Computed values

[PET-OMat-S+D3(BJ) (machine-learned potential)] Bi4SSe5 [C2/m]: V/N = 27.8 Å³ per atom
[PBEsol] Al2In3P3As2 [R3m]: V/N = 24.3 Å³ per atom
[r2SCAN+D3(BJ)-ATM] MoSnW2S8 [Pmm2]: V/N = 19.4 Å³ per atom
[optB88-vdW] AlScLa2O6 [R-3]: V/N = 12.3 Å³ per atom
[SevenNet-l3i5 (machine-learned potential)] CoIrSi2 [P21]: V/N = 12.3 Å³ per atom
[MACE-MPA-0 (machine-learned potential)] Cd4BeSe2Te3 [Cm]: V/N = 30.8 Å³ per atom
[LDA] VGe2As [R3m]: V/N = 17.3 Å³ per atom
[EAM (force field)] AuPt [P4/mmm]: V/N = 17.0 Å³ per atom
[PET-OMat-S (machine-learned potential)] tetragonal Ni2BaAs2 [I4/mmm]: V/N = 20.3 Å³ per atom
[PBE] Zn2Hg2CdMg3Te8 [C2]: V/N = 33.9 Å³ per atom
[LDA] NiGe [R-3m]: V/N = 12.3 Å³ per atom [experimental value: NiGe (Pnma): volume 13.40 Å³/atom (diffraction)]
[PBEsol] CsI3 [Pnma]: V/N = 46.5 Å³ per atom [experimental value: volume 47.45 Å³/atom (diffraction)]
[PBEsol] beta-AlLuB4: V/N = 9.6 Å³ per atom [experimental value: volume 9.88 Å³/atom (298 K, diffraction)]
[PBE] MgGeP2 [Pna21]: V/N = 22.7 Å³ per atom
[rev-vdW-DF2] Ta2PdS6 [C2/m]: V/N = 19.3 Å³ per atom [experimental value: volume 19.25 Å³/atom (diffraction)]
[PW91] AlTi4Si4Ge3 [C2]: V/N = 15.3 Å³ per atom
[PBE] MgO [Fm-3m]: V/N = 9.8 Å³ per atom [experimental value: volume 9.35 Å³/atom (300 K, diffraction)]
[MACE-MPA-0 (machine-learned potential)] SnCdSi2O6 [C2/c]: V/N = 13.3 Å³ per atom
[PBEsol] L10 AuPd [P4/mmm]: V/N = 15.7 Å³ per atom
[PBEsol] Ti3O5 [Cmcm]: V/N = 11.4 Å³ per atom [experimental value: volume 10.77 Å³/atom (diffraction)]
[Stillinger-Weber (force field)] CdHgS2 [R3m]: V/N = 25.0 Å³ per atom
[MACE-MPA-0 (machine-learned potential)] Ti2GeO6 [C2]: V/N = 18.2 Å³ per atom
[PBE] dolomite-type BaB2TiO6: V/N = 12.5 Å³ per atom [experimental value: volume 11.92 Å³/atom (diffraction)]
[LDA] SnGeS3Se [C2/m]: V/N = 21.3 Å³ per atom
[EAM (force field)] NiMo3 [Pm-3m]: V/N = 15.8 Å³ per atom
[PBE] GaInSc3N5 [Cm]: V/N = 11.5 Å³ per atom
[PBE] W3Au5 [Im-3m]: V/N = 17.2 Å³ per atom
[PBEsol] NiPdGe2 [P21/m]: V/N = 14.5 Å³ per atom
[PBEsol] Fe4Cr3 [C2/m]: V/N = 11.0 Å³ per atom
[PBE] ScVSi4 [F222]: V/N = 14.6 Å³ per atom
[r2SCAN] Pt3PdS4 [Fmmm]: V/N = 18.7 Å³ per atom
[r2SCAN] SnTiS4 [Imma]: V/N = 21.9 Å³ per atom